Computed values

Task: estimate the PBEsol+D3(BJ) result for Li2BaGeO4 [I-42m] (remark: doubtful).
Answer: hole effective mass (harmonic mean over directions) 1.112 m_e

Task: estimate the LAK result for Mg2CdSe2Te [Cmc21].
Answer: hole effective mass (harmonic mean over directions) 0.588 m_e

Q: What does rev-vdW-DF2 give for orthorhombic germanium monosulfide [Pnma]?
A: The hole effective mass (harmonic mean over directions) is 0.447 m_e and the median of the optical transition energies is 3.651 eV.
In experiments on it, the hole mass is 1.59 m_e (orthorhombic layered, along b, 77 K, ARPES).

Q: What does PBEsol give for BeMnS2 [I-42d]?
A: The hole effective mass (harmonic mean over directions) is 1.358 m_e, the largest local spin magnetic moment μ_spin is 3.920 Bohr magnetons and the median of the optical transition energies is 4.967 eV.

Q: What does TM give for ZrPt2Se6 [C2/m] (+1.2% biaxial strain in the (001) plane)?
A: The hole effective mass (harmonic mean over directions) is 0.524 m_e.

Task: estimate the PBEsol result for SnSeO [P3_1] ((0001) plane strained biaxially by -1%).
Answer: hole effective mass (harmonic mean over directions) 1.355 m_e, energy relative to the unstrained structure 0.686 meV atom⁻¹ and mean biaxial stress (tension positive) -0.338 GPa

Task: estimate the r2SCAN result for CaTiPb2O6 [P4mm].
Answer: hole effective mass (harmonic mean over directions) 0.748 m_e

Task: estimate the PBEsol result for AgCuZnSiSe4 [I-4] (remark: doubtful: the gap is so narrow that the bands may be inverted).
Answer: hole effective mass (harmonic mean over directions) 0.139 m_e